First-principles data

## Zr4N4SO [Cm], cell parameters taken from Ti4N4SO
HSE06 hybrid DFT results
remark: doubtful: a control may not isolate what it is meant to, or may not be quite as described
computed VBM–CBM gap: 3.14 eV

## Na2Li3Fe5O10 [P-1]
r2SCAN meta-GGA results
net magnetic moment μ: 0.25 μB per atom

## Ga3AlP4 [P3m1], -1% uniaxial strain along [0001]
GFN1-xTB (tight binding) results
strain energy: 0.938 meV/atom
stress along the uniaxial loading direction (positive for tension): -1.352 GPa

## rock-salt chromium nitride
MACE-MPA-0 (machine-learned potential) results
remark: not the ground state; without LO-TO splitting
maximum zone-center phonon frequency (no LO-TO splitting): 223 cm⁻¹
measured: CrN (Fm-3m): highest zone-centre phonon = 403 cm⁻¹ (film, 300 K, far-infrared ellipsometry)

## ruthenarsenite (ruthenium arsenide)
SCAN results
electronic density of states near the Fermi level (within about 0.2 eV): 0.649 states/eV per atom

## MnTe [P63/mmc], +2.4% biaxial strain in the (0001) plane, other dimensions held
r2SCAN meta-GGA results
net magnetic moment μ: 1.76 μB per atom

## ZnCu2MgO4 [P3m1]
SevenNet-0 (machine-learned potential) results
Voigt–Reuss–Hill shear modulus: 23.90 GPa
Young's modulus E in the Hill approximation: 67.21 GPa
elastic stiffness constant C11: 166.1 GPa
elastic stiffness constant C12: 116.8 GPa
elastic stiffness constant C13: 94.20 GPa
elastic stiffness constant C33: 140.3 GPa

## HgPb2S3 [P-3m1]
DFT (PBE) results
remark: doubtful: the gap is so narrow that the bands may be inverted
average electron effective mass: 0.17 m_e